r²SCAN gives LiBO2 in P21/c an atomic volume of 9.3 Å³/atom. Experimentally, it has a volume of 9.26 Å³/atom (diffraction). PBEsol gives La2ScAlO6 in I4/m (ε = +2% along [100], all other strain components zero) an electron effective mass m* of 0.69 m_e.